First-principles data

Q: What does r²SCAN+U give for tapiolite ferrous tantalate?
A: The shear modulus G is 88 GPa and the elastic modulus is 231 GPa.

Q: What does r²SCAN+rVV10 give for Na2Sn2S3 (space group I2_13)?
A: The shear modulus G is 10 GPa and the elastic modulus is 26 GPa.

Q: What does DFT (r2SCAN) give for Rb9In4As7 (space group P-1)?
A: The shear modulus G is 9 GPa and the elastic modulus is 23 GPa.

Q: What does DFT (r2SCAN) give for Na2PtIn (space group P6_3/mmc)?
A: The shear modulus G is 15 GPa and the elastic modulus is 42 GPa.

Q: What does r²SCAN+rVV10 give for BaZnSnBi (space group I4/mmm)?
A: The shear modulus G is 19 GPa and the elastic modulus is 49 GPa.

Task: estimate the DFT (PBEsol) result for Ta2Nb4InSn (space group Pmmm).
Answer: shear modulus G 39 GPa and elastic modulus 109 GPa

Q: What does r²SCAN+rVV10 give for Na2PrAsSeS3 (space group P2_1)?
A: The shear modulus G is 22 GPa and the elastic modulus is 53 GPa.

Task: estimate the DFT (r2SCAN) result for mercury indium selenide (space group I-42m).
Answer: shear modulus G 16 GPa and elastic modulus 40 GPa

Task: estimate the DFT (r2SCAN) result for Ta4C3 (space group R3m).
Answer: shear modulus G 174 GPa and elastic modulus 436 GPa

Q: What does r²SCAN+rVV10 give for ordered In0.875Ga0.125P (space group F-43m)?
A: The shear modulus G is 36 GPa and the elastic modulus is 92 GPa.

Task: estimate the DFT (PBEsol) result for Mg4RhCu6P6 (space group Im-3m).
Answer: shear modulus G 47 GPa and elastic modulus 125 GPa

Q: What does r²SCAN+rVV10 give for K2AuBi (space group Cmcm)?
A: The shear modulus G is 8 GPa and the elastic modulus is 21 GPa.

Task: estimate the DFT (r2SCAN) result for ZrNbN (space group P4/mmm).
Answer: shear modulus G 81 GPa and elastic modulus 215 GPa

Q: What does DFT (r2SCAN) give for Ba3Hf4Ta4O21 (space group P3c1)?
A: The shear modulus G is 74 GPa and the elastic modulus is 188 GPa.

Task: estimate the DFT (r2SCAN) result for Hf2N2Te (space group Immm).
Answer: shear modulus G 59 GPa and elastic modulus 152 GPa

Task: estimate the r²SCAN+rVV10 result for Mg2SnS2Cl4 (space group P-3m1).
Answer: shear modulus G 17 GPa and elastic modulus 41 GPa

Q: What does r²SCAN+rVV10 give for trifluorosulfonium tetrafluoroborate (space group Pnma)?
A: The shear modulus G is 8 GPa and the elastic modulus is 21 GPa.

In the lab, MoSi2 (I4/mmm) shows a shear modulus of 162.9 GPa (tetragonal, 298 K, sample density 5.966 g/cm3, about 95% dense) and a Young's modulus of 440 GPa (at room temperature).
Q: What does DFT (r2SCAN) give for alpha-MoSi2 (space group I4/mmm)?
A: The shear modulus G is 196 GPa and the elastic modulus is 454 GPa.

Q: What does DFT (r2SCAN) give for ZrMoC2 (space group R3m)?
A: The shear modulus G is 182 GPa and the elastic modulus is 450 GPa.

Task: estimate the r²SCAN+rVV10 result for ordered Ga2Te1.75Se1.25 (space group Pm).
Answer: shear modulus G 17 GPa and elastic modulus 41 GPa

Q: What does DFT (r2SCAN) give for LiTi3N4 (space group C2/m)?
A: The shear modulus G is 186 GPa and the elastic modulus is 444 GPa.

Task: estimate the DFT (r2SCAN) result for ScAl3O6 (space group Pbcn).
Answer: shear modulus G 63 GPa and elastic modulus 168 GPa

Task: estimate the r²SCAN+U result for Ba5AgV3O12 (space group P6_3/m).
Answer: shear modulus G 27 GPa and elastic modulus 69 GPa

Task: estimate the DFT (r2SCAN) result for RhIrSb2S2 (space group P2_1).
Answer: shear modulus G 89 GPa and elastic modulus 220 GPa